DFT results

HSE06 gives In2SiS5 [P1] a cell volume per atom of 28 Å³ per atom. PBEsol predicts that a neutral gallium antisite on the phosphorus site (site 2 of 5) in Ga5AlP5Sb [Pmm2] (24-atom simulation cell) has a calculated electronic gap between occupied and empty levels of 0.000 eV. r2SCAN gives AlB2-type BaGa2 [P6/mmm] a mean density of states in a window of roughly ±0.4 eV centred on E_F of 0.521 states/eV per atom. r2SCAN predicts that iron replacing zinc in CdZn2O3 [I-4m2] (1 in every 10 substituted) (remark: doubtful: the moment doesn't fit the electron count, so bands are partly filled on this k-mesh) has a total magnetization of the cell of 4.889 μ_B and a largest local spin magnetic moment μ_spin of 3.825 μ_B. r2SCAN+rVV10 predicts that B5P2AsSb2 [Imm2] has a calculated largest energy gap near the Fermi level of 0.597 eV and a calculated electronic gap between occupied and empty levels of 0.597 eV. PET-OMat-S (machine-learned potential) gives Au3Ag3In2 [P3m1] (remark: without LO-TO splitting) a highest optical phonon frequency at Γ of 155 cm⁻¹. HSE06 gives the (100) surface of LiAs [P21/c] (10.2 Å film) an electron affinity of 2.7 eV. OFR2 predicts that Pb substituting for Bi (site 1 of 2) in rhombohedral BaBiO3 [R-3] (1 in 6) (remark: doubtful: it includes the strain energy of another functional's geometry) has an energy of substitution of 0.4 eV. r2SCAN predicts that NaAgF2 [R-3m] has an effective mass of electrons of 0.98 m_e. BEEF-vdW gives a neutral Li interstitial in Mg3VO4 [P2/c] (32-atom cell, from the pure elements) (remark: doubtful: it includes the strain energy of another functional's geometry) a formation energy of 5.6 eV. r2SCAN predicts that hafnium replacing sodium (next to 8 Na) in Na5Li3 [Im-3m] (1 in every 20 substituted) (remark: doubtful) has an energy of substitution of 3.5 eV. r2SCAN gives PdNi2AuIn6 [Pm] a mean density of states in a window of roughly ±0.4 eV centred on E_F of 0.258 states/eV per atom. r2SCAN predicts that a neutral Ir-on-Ga antisite in TiIr2Ga [I4/mmm] (32-atom cell) has a mean outward displacement of first-shell atoms from the defect site of -0.014 Å and a maximum change in position of a host atom of 0.170 Å. HSE06 gives body-centered tetragonal indium metal a calculated band gap of 0.0 eV. Measurements on it find a band gap of 0 eV (a metal, no gap). r2SCAN+D3(BJ) predicts that a 2D slab of MoReS4 [Pmmn] (2 monolayers) has a mean density of states in a window of roughly ±0.2 eV centred on E_F of 0.479 states/eV per atom. PBEsol0 gives Ag2CuPSe4 [I-4] a calculated largest energy gap near the Fermi level of 2.003 eV and a calculated electronic gap between occupied and empty levels of 2.003 eV. r2SCAN gives chlorine replacing tellurium (site 1 of 3) in TiSn3S4Te4 [Cm] (1 in every 8 substituted) a length of lattice vector a of 13.27 Å, a lattice constant b of 7.916 Å, a unit-cell edge length c of 7.715 Å, a mean distance between the dopant and its 3 nearest neighbours of 2.804 Å and a relative variation of the volume per atom of -0.572 %. LDA gives the (10-10) surface of MgCdZnSe3 [P6_3mc] (film 7.2 angstroms in thickness) a valence band maximum below the vacuum level of 6.0 eV. r2SCAN+rVV10 predicts that tungsten replacing zirconium in Sc3Zr3FeBi2 [P-62m] (11.1% W doping) (remark: doubtful: the cells may differ in a second way, such as a distortion that only some of them made, so their differences needn't come from the stated change) has a mean density of states in a window of roughly ±0.4 eV centred on E_F of 0.916 states/eV per atom. PET-MAD-S 1.6 (machine-learned potential) gives Mg4Cd3Hg3S2Se8 [Pm] a cell volume per atom of 27 Å³ per atom. r2SCAN gives wurtzite AlN [P63mc] a cell volume per atom of 10 Å³ per atom. As measured, AlN (P63mc) has a volume of 10.43 Å³/atom (diffraction). r2SCAN predicts that Li substituting for Na in NaBiF6 [R-3] (1 in 4) has a length of lattice vector a of 5.270 Å, a unit-cell edge length c of 15.02 Å, a mean distance between the dopant and its 6 nearest neighbours of 2.112 Å and a relative variation of the volume per atom of -3.731 %. LDA gives scandium replacing titanium (12-fold site) in Ti5Co2 [P-1] (1 in every 20 substituted) a mean density of states in a window of roughly ±0.4 eV centred on E_F of 1.114 states/eV per atom. SOGGA predicts that MgScRuIrZn2 [P1] (remark: doubtful: it includes the strain energy of another functional's geometry) has a formation energy referenced to the Amm2 phases of Mg2RuIrZn2 and Sc2RuIrZn2 of -20.32 meV/atom. PBEsol gives In substituting for Ga (3-fold site) in BaMg2Ga6 [Immm] (1 in 24) an energy of substitution of 0.5 eV. PBEsol predicts that the (110) surface of RuPtNi2Al4 [P4mm] (4.2 Å film) has a calculated band gap of 0.0 eV. HSE06 predicts that a neutral Si-on-Ni antisite (site 2 of 3) in La2Ni4AgSi3 [P-4m2] (30-atom cell) has a mean density of states in a window of roughly ±0.4 eV centred on E_F of 0.439 states/eV per atom. LDA gives S substituting for Se (next to 1 In) in YInSe3 [R3m] (1 in 21) (remark: doubtful: it includes the strain energy of another functional's geometry) an energy of substitution of -0.5 eV. r2SCAN predicts that hafnium replacing tantalum in TaIrCoAl [P4mm] (1 in every 8 substituted) has a mean density of states in a window of roughly ±0.4 eV centred on E_F of 0.587 states/eV per atom. PBEsol predicts that the (100) surface of TiMoVO6 [P42nm] (9.4 Å film) has an electron affinity of 5.4 eV. optB88-vdW predicts that YRu2Ga2B [P4/mmm] has a mean density of states in a window of roughly ±0.4 eV centred on E_F of 0.370 states/eV per atom. r2SCAN gives Ba3Sr2Ca [Cmmm] a length of lattice vector a of 6.824 Å, a lattice constant b of 20.34 Å, a unit-cell edge length c of 4.978 Å, a mass per unit volume of 3.015 g/cm³, a nearest-neighbor distance averaged over all atoms of 4.165 Å and a smallest interatomic separation of 4.141 Å.